First-principles data

Ni (space group Fm-3m) | DFT-PBE | elastic constant C12: 157.4 GPa | elastic constant C44: 129.4 GPa | largest spin moment on one atom: 0.640 μB | Poisson's ratio (Hill average): 0.293 | longitudinal speed of sound in a polycrystal: 5.999 km/s | transverse speed of sound in a polycrystal: 3.245 km/s [experiment: C12 = 153 GPa (fcc, 300 K), C44 = 125 GPa (fcc), ordered moment = 0.6 μB (for Ni, reduced to saturation at 0 K), Poisson's ratio = 0.31 (fcc), longitudinal speed of sound = 5814 m/s (293 K, unmagnetized, hard), transverse speed of sound = 3 km/s (approximate)]
cubic Co (space group Fm$\bar{3}$m, cubic) | DFT-PBEsol | elastic constant C12: 199.4 GPa | elastic constant C44: 169.2 GPa | largest spin moment on one atom: 1.669 μB | Poisson's ratio (Hill average): 0.291 | longitudinal speed of sound in a polycrystal: 6.616 km/s | transverse speed of sound in a polycrystal: 3.592 km/s [experiment: C12 = 160 GPa (298 K), C44 = 92 GPa (298 K), Poisson's ratio = 0.337 (β (fcc), 298 K); Co (P63/mmc): longitudinal speed of sound = 5.73 km/s (298 K); Co (cubic close-packed (fcc), nanocrystalline, Fm-3m): ordered moment = 1.8 μB (film, 21.6 nm, for Co, 300 K, SQUID magnetometry); Co (hcp, P63/mmc): transverse speed of sound = 3037 m/s (polycrystal)]